DFT results

When Nb2TeSe2 [P21/m] is calculated with DFT-r2SCAN, the mean atomic volume is 22.3 Å³/atom.
When CoSn2O5 [Cmcm] is calculated with r2SCAN+U, the mean atomic volume is 13.1 Å³/atom.
We ran DFT-r2SCAN on CuPS [Pnma] and found that its mean atomic volume is 17.3 Å³/atom.
When TiPtAl [P63/mmc] is calculated with DFT-r2SCAN, the mean atomic volume is 15.3 Å³/atom.
We ran DFT-r2SCAN on PdPtGe [P4/nmm] and found that its mean atomic volume is 15.9 Å³/atom.
We ran DFT-r2SCAN on LaMg2H7 [P4_12_12] and found that its mean atomic volume is 9.6 Å³/atom.
When Ca2CdAs2 [Cm] is calculated with r2SCAN+rVV10, the mean atomic volume is 24.7 Å³/atom. As measured, Ca2CdAs2 (Cm) has a volume of 25.00 Å³/atom (296 K, diffraction).
We ran DFT-r2SCAN on TiN and found that its mean atomic volume is 9.5 Å³/atom. Measurements on TiN (Fm-3m) find a volume of 9.49 Å³/atom (diffraction).
We ran DFT-r2SCAN on MnRuAl2 [P4/mmm] and found that its mean atomic volume is 13.4 Å³/atom.
When ZnMoN2 [P6_3mc] is calculated with DFT-r2SCAN, the mean atomic volume is 10.4 Å³/atom.
When Mn4Fe2Ga3 [C2/m] is calculated with DFT-r2SCAN, the mean atomic volume is 13.1 Å³/atom.
When Nb2Mn [I4/mmm] is calculated with DFT-r2SCAN, the mean atomic volume is 15.6 Å³/atom.
When TiCoBi [F-43m] is calculated with DFT-r2SCAN, the mean atomic volume is 17.9 Å³/atom.
We ran DFT-r2SCAN on Cu2ZrSn [Fm-3m] and found that its mean atomic volume is 16.4 Å³/atom.
We ran r2SCAN+rVV10 on CsCl-type CaTl [Pm-3m] and found that its mean atomic volume is 28.1 Å³/atom. In experiments on it, the volume is 28.47 Å³/atom (diffraction).
We ran DFT-r2SCAN on Li3AgF6 [R3] and found that its mean atomic volume is 10.4 Å³/atom.
We ran r2SCAN+D4 on ScSbTe3 [Pnma] and found that its mean atomic volume is 32.7 Å³/atom.
We ran rev-vdW-DF2 on As2Se2S [C2/m] and found that its mean atomic volume is 23.1 Å³/atom.
When Ge3SbTe6 [P2_1/m] is calculated with r2SCAN+D4, the mean atomic volume is 30.6 Å³/atom.
When Ge3Se4 [C2/m] is calculated with r2SCAN+rVV10, the mean atomic volume is 22.6 Å³/atom.
We ran DFT-r2SCAN on orthorhombic BaGe2 and found that its mean atomic volume is 31.3 Å³/atom. Experimentally, BaGe2 (I41/amd) has a volume of 27.76 Å³/atom (diffraction).
When Ba3Co10O17 [R-3m] is calculated with DFT-r2SCAN, the mean atomic volume is 11.1 Å³/atom. Measurements on it find a volume of 11.20 Å³/atom (296 K, diffraction).
We ran DFT-r2SCAN on Ba2Sn2Bi [Cmmm] and found that its mean atomic volume is 37.0 Å³/atom.
We ran DFT-r2SCAN on AlSiO3 [P-31m] and found that its mean atomic volume is 10.7 Å³/atom.